Task: estimate the GW (G0W0 from PBE) result for MgHgSe2 (P3m1) (-2.25% uniaxial strain along [1-100]).
Answer: theoretical smallest direct gap 0.774 eV

Task: estimate the PBEsol result for Ti2Ta2Ru5Al (Amm2) (+1% uniaxial strain along [001]).
Answer: energy relative to the unstrained cell 1.223 meV/atom and uniaxial stress, positive in tension 2.837 GPa

When unstrained BaZrO3 (Pm-3m) is measured, the volume is 14.73 Å³/atom (diffraction).
Task: estimate the PBEsol result for cubic BaZrO3 ([110] axis strained uniaxially by -1.6%).
Answer: volume 14.6 Å³/atom

Task: estimate the PBE result for tetragonal Sn2ZrTiO6 (P4mm).
Answer: hole mass (harmonic mean over directions) 0.535 m_e